## orthorhombic PdPtIn3Ga in Cmme, 1 + 1 superlattice
r2SCAN meta-GGA results
average distance from Pd to its 8 nearest neighbors: 2.731 Å

## Lu6InPbC2 in P4/mmm, 2 + 2 superlattice
MACE-MPA-0 (machine-learned potential) results
ΔH_f: -0.61 eV per atom

## ZrTiTe2 in P-6m2, 3 + 3 superlattice
PET-MAD-S 1.6 (machine-learned potential) results
atomic volume: 22.9 Å^3/atom

## orthorhombic Fe3Pt in Pmmn
PET-OMat-S (machine-learned potential) results
atomic volume: 11.6 Å^3/atom
measured: Fe3Pt (Pm-3m): volume 12.97 Å³/atom (diffraction)

## orthorhombic VMoB3 in Amm2, 1 + 1 superlattice
r2SCAN meta-GGA results
atomic volume: 8.8 Å^3/atom

## CsCl-type CoFe
r2SCAN meta-GGA results
magnetic moment: 2.38 μ_B/atom
measured: saturation moment per atom 2.5 μB (0 K)

## tetragonal TiV3 in P4/nmm
HSE06 hybrid DFT results
ΔH_f: 0.05 eV per atom

## monoclinic MgWO4
PET-OMat-S (machine-learned potential) results
atomic volume: 11.5 Å^3/atom
measured: volume 11.00 Å³/atom (diffraction)

## tetragonal Zr2Co in I4/mmm
DFT-LDA results
calculated energy gap: 0.00 eV
measured: Zr2Co (I4/mcm): band gap 0 eV (a metal, no gap)

## CdI2-type PtO2
r²SCAN+rVV10 results
atomic volume: 11.3 Å^3/atom

## cubic ordered Mg0.75Zn0.25Se in P-43m
GGA-PBEsol results
ε_s: 8.0

## tetragonal VFeNi2 in P4/mmm
GGA-PBEsol results
remark: doubtful
atomic volume: 10.8 Å^3/atom

## orthorhombic Pb3SnSe2S2 in Pmm2, 2 + 2 superlattice
GGA-PBEsol results
atomic volume: 26.6 Å^3/atom

## hexagonal Hf3Zr3MnInBi in P-6, 1 + 1 superlattice
r2SCAN meta-GGA results
density of states within about 0.4 eV of the Fermi energy: 0.906 states/eV per atom

## tetragonal TaNbAu6Zn4 in P4/mmm, 2 + 2 superlattice
GGA-PBEsol results
ΔH_f: -0.20 eV per atom

## hexagonal TaMoC2 in P-6m2, 4 + 4 superlattice
MS-PBEl results
remark: doubtful: it includes the strain energy of another functional's geometry
ΔH_f: -0.11 eV per atom

## tetragonal Pt4CoNi in P4/nmm
HSE06 hybrid DFT results
density of states within about 0.4 eV of the Fermi energy: 0.369 states/eV per atom
spin polarisation of the electronic states near the Fermi level: -17.44 %
largest atomic spin magnetic moment: 2.364 μB

## SnAt2, two-dimensional crystal, two layers, turned 180°, At over Sn
r²SCAN+rVV10 results
bilayer E_bind per unit area: 0.218 J/m^2

## rhombohedral Cu2InGaO4 in R-3m, 2 + 2 superlattice
vdW-DF2 results
calculated energy gap: 0.67 eV

## monoclinic Ba2AgIrS4 in C2/m, 1 + 1 superlattice
GGA-PBEsol results
v_t (polycrystal): 1.855 km s⁻¹
Θ_D (elastic): 212.2 K

## hexagonal CaRu2Ni3 in P6/mmm
TPSS results
remark: doubtful: it includes the strain energy of another functional's geometry
ΔH_f: 0.22 eV per atom

## trigonal Ag2AuSn in P3m1
WC results
density of states within about 0.4 eV of the Fermi energy: 0.323 states/eV per atom

## monoclinic IrSnS in P21/c
r2SCAN meta-GGA results
electron effective mass m*: 1.52 m0

## orthorhombic NbNiPd in Pmmn, 2 + 2 superlattice
GGA-PBEsol results
atomic volume: 14.0 Å^3/atom

## hexagonal ordered IrSn0.5Ge0.5 in P-6m2, 1 + 1 superlattice
r2SCAN meta-GGA results
density ρ: 13.36 g/cm3
average distance from each atom to its closest neighbor: 2.600 Å
unit-cell edge length a: 3.833 Å
c: 5.623 Å
average distance from Sn to its 6 nearest neighbors: 2.667 Å
average distance from Ge to its 6 nearest neighbors: 2.578 Å

## orthorhombic AlGaSSe2 in Pmm2, 2 + 2 superlattice
GGA-PBEsol results
directionally averaged hole effective mass (harmonic mean): 0.440 m0
median of the optical transition energies: 5.642 eV

## CsZnAs in P63/mmc
GGA-PBEsol results
directionally averaged hole effective mass (harmonic mean): 0.078 m0
Hill shear modulus: 22.34 GPa
E_VRH: 54.77 GPa
elastic stiffness coefficient c11: 86.04 GPa
elastic stiffness coefficient c12: 26.48 GPa
elastic stiffness coefficient c13: 9.05 GPa

## cubic W6SnPb in Pm-3, 1 + 1 superlattice
r2SCAN meta-GGA results
density ρ: 17.41 g/cm3
average distance from each atom to its closest neighbor: 2.633 Å
unit-cell edge length a: 5.147 Å
average distance from Sn to its 12 nearest neighbors: 2.872 Å
average distance from Pb to its 12 nearest neighbors: 2.882 Å

## orthorhombic Ti3Nb3Si2 in Pmm2, 1 + 1 superlattice
GGA-PBEsol results
reflectance R at λ = 589 nm: 56.00 %
optical constant n at 589 nm: 3.567
extinction coefficient κ (λ = 589 nm): 3.401
optical constant n at 193 nm: 1.597
extinction coefficient κ (λ = 193 nm): 2.335

## tetragonal Ga2VPO8 in P-4, 1 + 1 superlattice
MS0 results
remark: doubtful: it includes the strain energy of another functional's geometry
ΔH_f: -2.26 eV per atom

## rhombohedral Pt3Cu2 in R-3m
r2SCAN meta-GGA results
density of states within about 0.4 eV of the Fermi energy: 0.764 states/eV per atom

## trigonal ordered Ta0.5Nb0.5Ir3 in P-3m1, 2 + 2 superlattice
mBEEF results
ΔH_f: -0.70 eV per atom